Benchmark for zircon-type ErCrO4

### Volume
| source | value | notes |
|---|---|---|
| r2SCAN | 12.8 Å³/atom | calculated |
| PBE | 13.15 Å³/atom | calculated |
| r2SCAN+U | 12.8 Å³/atom | calculated |
| experiment | 12.89 Å³/atom | diffraction |
| experiment | 12.84 Å³/atom | diffraction |